TaNbSi2C4 (P3m1), -4.5% biaxial strain in the (10-10) plane, other dimensions held; HSE12s; theoretical band gap 0.0 eV
cubic CdPdNiIn intermetallic (F-43m), cell parameters taken from MgPdNiIn; SOGGA11; density of states within about 0.2 eV of the Fermi level 0.511 states/eV per atom; mean Fermi velocity 7.174 10⁵ m/s; largest spin moment on one atom 0.000 μB
Al3PAsSb (Imm2); PET-OMat-S (machine-learned potential); volume 25 Å³/atom
hexagonal TiSiO4 (P63mc); HSE; electron effective mass 2.69 m_e
tetragonal WPt2Al intermetallic (P4/mmm); TM; density of states within about 0.2 eV of the Fermi level 0.664 states/eV per atom; mean Fermi velocity 4.328 10⁵ m/s
tetragonal TiNbZn2 intermetallic (P4/mmm), +1% axial strain in the [100] direction; r²SCAN; volume 16 Å³/atom
AlB2P2As (I-4m2), +2% biaxial strain in the (001) plane, other dimensions held; AM05; energy relative to the unstrained cell 10.10 meV/atom; mean in-plane stress, positive in tension 5.180 GPa
skippenite (Bi2Se2Te); r2SCAN+D3(BJ); volume 31 Å³/atom [measured: volume 29.43 Å³/atom (diffraction)]